Computed values

## CsKClI [P4/mmm]
DFT-PBEsol results
lattice parameter along the a axis: 5.140 angstrom
c: 6.849 angstrom
density: 3.069 g/cc
mean nearest-neighbour (NN) spacing: 3.424 angstrom
mean interatomic distance between potassium and its 6 nearest neighbouring atoms: 3.564 angstrom
mean interatomic distance between cesium and its 6 nearest neighbouring atoms: 3.564 angstrom

## Ba3AlAs3 [Cmce, orthorhombic]
DFT-PBE results
lattice parameter along the a axis: 20.09 angstrom
b: 6.940 angstrom
c: 13.44 angstrom
expt.: a = 19.854 Å (single crystal, 200 K, single-crystal X-ray diffraction, on the paper's own axes)

## Li2Ag3Au3 [P-6m2, hexagonal], gallium dopant on a lithium site (site 2 of 2), with 16.7% gallium
DFT-PBEsol results
lattice parameter along the a axis: 5.646 angstrom
c: 4.677 angstrom
average nearest-neighbor distance at the 12-coordinate dopant site: 2.842 angstrom
per-atom volume change ΔV/V0: 0.425 %

## LiH [Fm-3m], Mg substituting for Li, 1 in 27
DFT-PBEsol results
lattice parameter along the a axis: 4.006 angstrom
average nearest-neighbor distance at the 6-coordinate dopant site: 1.970 angstrom
per-atom volume change ΔV/V0: 1.643 %

## TaHf5CN5 [P3m1, trigonal], tungsten dopant on a tantalum site, 1 of 4 replaced
DFT (r2SCAN) results
remark: doubtful: the cells may differ in a second way, such as a distortion that only some of them made, so their differences needn't come from the stated change
lattice parameter along the a axis: 3.205 angstrom
c: 15.61 angstrom
average nearest-neighbor distance at the 6-coordinate dopant site: 2.257 angstrom
per-atom volume change ΔV/V0: -0.025 %

## In2PO5 [P-1, triclinic]
DFT-PBEsol results
lattice parameter along the a axis: 5.256 angstrom
b: 6.374 angstrom
c: 6.829 angstrom
expt.: a = 5.22, b = 6.322, c = 6.789 Å (crystal structure determination, on the paper's own axes)

## Ta2ZrN3 [P-6m2, hexagonal], chlorine dopant on a nitrogen site (site 3 of 4), with 5.56% chlorine
DFT-PBEsol results
lattice parameter along the a axis: 2.980 angstrom
c: 17.74 angstrom
average nearest-neighbor distance at the 6-coordinate dopant site: 2.426 angstrom
per-atom volume change ΔV/V0: 2.308 %

## PtHg2GaPb2 [R-3m, rhombohedral], silver dopant on a platinum site, 1 of 4 replaced
DFT-PBE results
lattice parameter along the a axis: 4.775 angstrom
c: 24.30 angstrom
average nearest-neighbor distance at the 8-coordinate dopant site: 3.021 angstrom
per-atom volume change ΔV/V0: 1.505 %

## SrSi6N8 [Imm2, orthorhombic], germanium dopant on a nitrogen site (site 3 of 3), 1 of 16 replaced
DFT-PBEsol results
lattice parameter along the a axis: 8.106 angstrom
b: 9.349 angstrom
c: 4.941 angstrom
average nearest-neighbor distance at the 3-coordinate dopant site: 2.303 angstrom
per-atom volume change ΔV/V0: 6.044 %

## Au3AsS3 [R3c, rhombohedral]
DFT-PBEsol results
lattice parameter along the a axis: 10.55 angstrom
c: 8.975 angstrom

## NiCu2Al [F-43m, cubic]
DFT-PBEsol results
lattice parameter along the a axis: 5.701 angstrom
density: 7.627 g/cc
mean nearest-neighbour (NN) spacing: 2.469 angstrom
shortest interatomic contact: 2.469 angstrom

## PtAgCu2 [Pmm2, orthorhombic]
DFT (r2SCAN) results
lattice parameter along the a axis: 2.766 angstrom
b: 3.719 angstrom
c: 5.449 angstrom
density: 12.74 g/cc
mean nearest-neighbour (NN) spacing: 2.587 angstrom
shortest interatomic contact: 2.546 angstrom

## WGeSi [I4mm, tetragonal]
DFT-PBEsol results
lattice parameter along the a axis: 3.255 angstrom
c: 8.005 angstrom

## Ta2O5 [Pmmn, orthorhombic]
DFT-PBEsol results
lattice parameter along the a axis: 3.845 angstrom
b: 13.02 angstrom
c: 3.865 angstrom

## MgYGa [P-62m, hexagonal]
DFT (LDA) results
lattice parameter along the a axis: 7.121 angstrom
c: 4.338 angstrom
density: 4.785 g/cc
mean nearest-neighbour (NN) spacing: 2.846 angstrom
shortest interatomic contact: 2.748 angstrom
expt.: a = 7.269, c = 4.42 Å (293 K, diffraction)

## AuAl [P21/m, monoclinic]
DFT-PBE results
lattice parameter along the a axis: 6.426 angstrom
b: 3.379 angstrom
c: 6.472 angstrom
density: 10.60 g/cc
mean nearest-neighbour (NN) spacing: 2.626 angstrom
conventional-cell β: 92.49 degrees
expt.: density 11 g/cm³ (distorted MnP (B31) type, X-ray density, Guinier X-ray diffraction)

## ZrSnN2Cl2 [Pmm2, orthorhombic]
PBE+D3(BJ) results
lattice parameter along the a axis: 3.545 angstrom
b: 4.110 angstrom
c: 8.099 angstrom
density: 4.346 g/cc
mean nearest-neighbour (NN) spacing: 2.278 angstrom
mean interatomic distance between tin and its 4 nearest neighbouring atoms: 2.167 angstrom

## rutile GeO2
DFT-PBE results
lattice parameter along the a axis: 4.487 angstrom
c: 2.905 angstrom
density: 5.940 g/cc
mean nearest-neighbour (NN) spacing: 1.899 angstrom
shortest interatomic contact: 1.899 angstrom
expt.: a = 4.39, c = 2.86 Å (rutile), density 6.239 g/cm³ (tetragonal, 298 K)

## WSiC2 [P3m1, trigonal]
DFT (r2SCAN) results
lattice parameter along the a axis: 3.094 angstrom
c: 11.11 angstrom

## YGaN2 [P-4m2]
DFT-PBEsol results
lattice parameter along the a axis: 3.457 angstrom
c: 4.833 angstrom

## ordered ZnS0.5Te0.5 [R3m, rhombohedral], bromine dopant on a tellurium site, 1 of 7 replaced
DFT-PBEsol results
lattice parameter along the a axis: 4.052 angstrom
c: 19.87 angstrom
average nearest-neighbor distance at the 4-coordinate dopant site: 2.691 angstrom
per-atom volume change ΔV/V0: 0.686 %

## Hf2S2SeTe [Pm, monoclinic], niobium dopant on a hafnium site (next to 5 S and 1 Se), 1 of 8 replaced
PBE+D3(BJ) results
lattice parameter along the a axis: 6.208 angstrom
b: 3.546 angstrom
c: 12.89 angstrom
average nearest-neighbor distance at the 6-coordinate dopant site: 2.526 angstrom
per-atom volume change ΔV/V0: -2.023 %

## HfTaC2 [P4/mmm, tetragonal], nitrogen dopant on a carbon site (next to 2 Hf and 4 Ta), with 6.25% nitrogen
DFT (r2SCAN) results
lattice parameter along the a axis: 3.218 angstrom
c: 4.518 angstrom
average nearest-neighbor distance at the 6-coordinate dopant site: 2.324 angstrom
per-atom volume change ΔV/V0: -0.150 %

## BiAs [R3m]
DFT-PBEsol results
lattice parameter along the a axis: 4.180 angstrom
c: 10.80 angstrom
density: 8.656 g/cc
mean nearest-neighbour (NN) spacing: 2.827 angstrom
mean interatomic distance between arsenic and its 6 nearest neighbouring atoms: 3.022 angstrom